Calculated properties

At the SevenNet-0 (machine-learned potential) level, Zn4CdS5 (space group I-4m2) (remark: without LO-TO splitting) shows a highest zone-center phonon frequency of 289 cm-1. According to MACE-MPA-0 (machine-learned potential), Pb2ZrTiO6 (space group Pmm2) (remark: without LO-TO splitting) has a highest zone-center phonon frequency of 739 cm-1. According to DFT (PBE), InAlO3 (space group P6_3/mmc) (at 3 GPa) (remark: without LO-TO splitting) has a highest zone-center phonon frequency of 756 cm-1. At the DFT (PBE) level, LuScTa2O8 (space group C2) (remark: without LO-TO splitting) shows a highest zone-center phonon frequency of 791 cm-1. According to rigid-ion Morse (force field), GeSiO4 (space group Cmmm) (remark: without LO-TO splitting) has a highest zone-center phonon frequency of 1003 cm-1. According to DFT (PBE), gallium(III) phosphide (+2.4% biaxial strain in the (001) plane, other dimensions held) (remark: without LO-TO splitting) has a highest zone-center phonon frequency of 324 cm-1. Measurements on unstrained GaP (F-43m) find a highest zone-centre phonon of 364.2 cm⁻¹ (far-infrared ellipsometry). According to DFT-LDA, a sheet of WMoTe4 (-0.8% biaxial strain in its plane) (remark: without LO-TO splitting) has a highest zone-center phonon frequency of 294 cm-1. According to PET-OMAD-S (machine-learned potential), PbSnSSe (space group R3m) (remark: without LO-TO splitting) has a highest zone-center phonon frequency of 278 cm-1. At the DFT-LDA level, monoclinic nickel diphosphide (-1.6% biaxial strain in the (100) plane) (remark: without LO-TO splitting) shows a highest zone-center phonon frequency of 503 cm-1. According to PET-OMat-S (machine-learned potential), CoCuAl2 (space group Fm-3m) (remark: without LO-TO splitting) has a highest zone-center phonon frequency of 312 cm-1. According to MACE-MPA-0 (machine-learned potential), Pb2CoCdO4 (space group P4/mmm) (remark: without LO-TO splitting) has a highest zone-center phonon frequency of 565 cm-1. At the SevenNet-l3i5 (machine-learned potential) level, MgZnF4 (space group Cmmm) (remark: without LO-TO splitting) shows a highest zone-center phonon frequency of 489 cm-1.